DFT results

crystal	space group	case	theory	cell volume per atom [Å³ per atom]	lab value
Cu3Ni3Pt2	Fmmm, no. 69	-	EAM (force field)	11.6	-
Sb2SeZn	R3m, no. 160	-	DFT-LDA	27.1	-
RbLiGa2S4	I-4	-	PET-OMAD-S (machine-learned potential)	23.3	-
LaPSY	R3m, no. 160	-	optB88-vdW	24.2	-
Al2InP3	P3m1, no. 156	-	GFN1-xTB (tight binding)	23.1	-
Al2AsSb	C222	-	DFT (PBEsol)	25.8	-
V4WZr	F-43m, no. 216	-	r²SCAN+rVV10	15.1	-
GaMnSn	I4mm, no. 107	under biaxial strain of +0.5% in the (001) plane	DFT (r2SCAN)	18.6	-
Co2N	Pnnm	-	mBEEF	8.7	volume 9.52 Å³/atom (diffraction)
NiPtW2	Pmm2, no. 25	-	DFT (r2SCAN)	14.3	-
hexagonal titanium diboride	-	-	OFR2	8.5	volume 8.55 Å³/atom (diffraction)
Ag2MgS3SeSi	Cm, no. 8	-	DFT (PBEsol)	21.9	-